Q: What does DFT-r2SCAN give for monoclinic calcium ferrate(IV) (P21/m)?
A: The shear modulus is 92 GPa and the Young's modulus is 229 GPa.

Task: estimate the DFT-r2SCAN result for trigonal YSiAsO6(11-22) (P312).
Answer: surface energy 1.31 J/m2

Q: What does r²SCAN+U give for the (10-12) surface of CrHfSbO6 (P-31c)?
A: The ionization energy is 6.00 eV.

Task: estimate the DFT-r2SCAN result for La4Hf3O12 (R-3).
Answer: net moment 0.00 μB/atom

Q: What does DFT-r2SCAN give for Heusler Co2MnSi (Fm-3m)?
A: The volume is 10.9 Å³/atom.
In experiments on Co2MnSi (Fm-3m), the volume is 11.09 Å³/atom (diffraction).

Q: What does DFT-r2SCAN give for the (100) surface of CsMgBr3 (Pm-3m)?
A: The surface energy is 0.21 J/m2.

Task: estimate the r²SCAN+rVV10 result for the (21-30) surface of RaTiS3 (P63/mmc).
Answer: work function 4.85 eV

Q: What does r²SCAN+rVV10 give for orthorhombic Zn3Sn2P4Te (F222)?
A: The volume is 23.4 Å³/atom.